LDA run on orthorhombic AuPo2Te3 (Cmcm) finished: volume = 29.4 Å³ per atom
r2SCAN run on monoclinic As2Li3Na3 (P21/m) finished: volume = 20.2 Å³ per atom
r2SCAN run on Y3ON (C2/m) finished: volume = 17.9 Å³ per atom
r2SCAN run on cubic AuBa2Sn16 (Fd-3m) finished: volume = 36.8 Å³ per atom
HSE06 run on rhombohedral In3Li3Ni4PbTiZr3 (R3m) finished: volume = 16.1 Å³ per atom
r2SCAN run on Bi5Sn2O12 (C2/m) finished: volume = 15.0 Å³ per atom
r2SCAN run on YbS2 (Pa-3) finished: volume = 23.3 Å³ per atom [lab value: YbS2 (P4/nmm): volume = 19.06 Å³/atom (diffraction)]
r2SCAN run on tetragonal F3Li3MgNiO2 (P4/nmm) finished: volume = 8.6 Å³ per atom